Computed values

PBEsol predicts that MoCrPt6 (space group P4/mmm) (+3% biaxial strain in the (100) plane, other dimensions held) has a N(E) within ~0.2 eV of EF of 0.943 states/eV per atom, an electron spin polarization in an energy window around EF of 46.76 %, a maximum atom-resolved spin moment of 3.234 μ_B, an energy difference ΔE with respect to the unstrained lattice of 44.00 meV per atom and an average in-plane stress (σxx + σyy)/2 (tensile > 0) of 14.82 GPa.

PBEsol gives tetragonal zirconium iron carbide (ZrFeC2) (space group P4/nmm, No. 129) a ΔHf of -0.44 eV/atom.

r²SCAN+D3(BJ) gives rhombohedral AsGaSe2Te (space group R3m, No. 160) (at 8 GPa) a theoretical band gap of 0.00 eV.

PBEsol+SOC gives α-U a shear sound speed (polycrystalline) of 2.489 km/s and a θD^el of 304.8 K. In experiments on it, the transverse speed of sound is 1940 m/s (293 K) and the Debye temperature is 248.2 K (from elastic constants).

r2SCAN predicts that monoclinic BaSrCa2Zn4Ge4 (space group C2/m, No. 12) has a ΔHf of -0.61 eV/atom.

LDA predicts that Co (space group Im-3m) has a V/N of 10.3 Å³/atom. When Co (Fm-3m) is measured, the volume is 11.13 Å³/atom (291 K, diffraction).

r²SCAN+SOC gives Hf4Ru3Zn (space group P4/mmm) (at 8 GPa) a V/N of 16.4 Å³/atom.

SG4 gives tetragonal hafnium zirconium germanide (Hf2ZrGe2) (space group P4/mbm, No. 127) a V/N of 18.5 Å³/atom.